Calculated properties

We ran r²SCAN+D4 on rhombohedral As8Te3 in No. 166 and found that its shear elastic modulus is 25 GPa and its Young modulus is 62 GPa. We ran r2SCAN meta-GGA on orthorhombic Fr3As2Cl9 in No. 62 and found that its high-frequency dielectric constant is 3.78. We ran r2SCAN meta-GGA on the (30-31) surface plane of hexagonal Lu3Tl in No. 194 and found that its surface formation energy is 1.06 J/m². We ran r2SCAN meta-GGA on monoclinic Hf2GaSi in No. 11 and found that its shear elastic modulus is 91 GPa and its Young modulus is 225 GPa. We ran r²SCAN+rVV10 on trigonal GeSb4Te7 and found that its volumetric mass density is 6.35 g/cc and its cohesive energy of the solid is 2.85 eV atom⁻¹. In experiments on it, the density is 6.503 g/cm³ (trigonal, calculated from lattice parameters). When M'-YTaO4 in No. 13 is calculated with HSE06 hybrid DFT, the calculated VBM–CBM gap is 5.68 eV. Measurements on it find an optical gap of 5.1 eV (at an unstated temperature, from absorption and luminescence, on a powder). We ran r2SCAN meta-GGA on Al7Ta16AsO48 in Fmmm and found that its incompressibility is 250 GPa. We ran G0W0 with spin-orbit coupling on tetragonal ZnBeTe2 in No. 115 and found that its calculated VBM–CBM gap is 2.74 eV. When Sm2Ti2O7 in Fd-3m is calculated with G0W0 from r²SCAN (remark: 4f levels left out), the calculated G₀W₀ quasiparticle band gap is 4.79 eV. Measurements on it find an optical gap of 3.8 eV (pyrochlore, powder, 298 K, direct, UV-visible absorption Tauc plot). When orthorhombic GeS in Pnma is calculated with the study of doping limits (r²SCAN+rVV10, against HSE06's band edges), the n-type doping limit (E_CBM − E_F) is 0.64 eV and the p-type dopability limit above the valence band edge is -0.28 eV. When orthorhombic BaGeMoO6 in No. 70 is calculated with HSE06 hybrid DFT, the calculated lowest direct bandgap is 4.23 eV, the calculated E_g (with SOC) is 4.22 eV, the volumetric mass density is 4.56 g/cc and the formation energy with respect to competing phases is 137 meV atom⁻¹. We ran r²SCAN+rVV10 on the (001) surface of Te3SeO8 in P-1 and found that its χ (semilocal DFT) is 2.97 eV and its VBM depth below vacuum (semi-local functional) is 6.24 eV. When Mg2Ga4Ge in I4/mmm is calculated with r²SCAN+rVV10, the shear elastic modulus is 24 GPa and the Young modulus is 64 GPa. When monoclinic CdZn2S3 in No. 9 is calculated with a fit to the RPA's screening (on r²SCAN's bands), the range-separation parameter μ is 1.26 Å⁻¹. When orthorhombic CsSmSiS4 in No. 19 is calculated with HSE06 hybrid DFT (remark: 4f levels left out), the calculated lowest direct bandgap is 3.88 eV. When rhombohedral NaPO2NH in No. 148 (face: (0 0 1)) is calculated with a learned potential, on slabs that it relaxed and DFT didn't, the average surface energy of the equilibrium crystal shape from slabs relaxed with a machine-learned potential rather than DFT is 0.46 J/m², the Wulff area fraction of the main facet family from slabs relaxed with a machine-learning potential but not with DFT is 50 %, the Wulff shape flatness (MLIP-relaxed slabs, no DFT relaxation) is 1, the equilibrium crystal shape (ECS) elongation from MLFF-relaxed slabs without DFT relaxation is 1.27, the sphericity Ψ of the Wulff construction from slabs optimized with a machine-learned interatomic potential and not with DFT is 0.91 and the Wulff area fraction of {001} from slabs relaxed with a machine-learned potential and not with DFT is 0.00 %. When a dilute solid solution of phosphorus in hexagonal Zr4AlC3 in No. 194 is calculated with r2SCAN meta-GGA, the E_sol(P_C) is -1.37 eV, the ΔH_sol(P on C site) at saturation is 1.11 eV and the volume change per P atom substituting for C is 9.7 Å^3. We ran r2SCAN meta-GGA on orthorhombic Zr3TlS in No. 63 and found that its volumetric mass density is 7.97 g/cc, its formation energy with respect to competing phases is 9 meV atom⁻¹, its cohesive energy of the solid is 5.27 eV atom⁻¹ and its electronic DOS g(E_F) is 0.66 per eV per atom. We ran r²SCAN+rVV10 on the (110) surface plane of triclinic Ga3W(NO2)4(NO3)16 in No. 1 (remark: perhaps lowered by a distortion) and found that its surface formation energy is 0.19 J/m². We ran r²SCAN+rVV10 on rhombohedral Sc7PI12 in No. 148 and found that its cell volume per atom is 31.6 Å³ per atom. When monoclinic Tb3Dy2S6 in No. 12 is calculated with r2SCAN meta-GGA, the cell volume per atom is 22.8 Å³ per atom. We ran r2SCAN meta-GGA on cubic NbSn in No. 198 (remark: −1.33 eV on another face) and found that its r2SCAN-calculated nitrogen adsorption energy ΔE_N is -0.81 eV. When KAc5Se8 in I-4 is calculated with r²SCAN+rVV10, the magnetization M is 0.00 μB/atom. We ran r2SCAN meta-GGA on the (110) surface plane of tetragonal PbHfO3 in No. 87 and found that its E_vac − E_VBM is 5.32 eV.